Simulation summary

Experimentally, PtGa2 (Fm-3m) has a volume of 17.21 Å³/atom (diffraction). When fluorite-type PtGa2 is calculated with DFT-PBE, the volume is 18.1 Å³ per atom.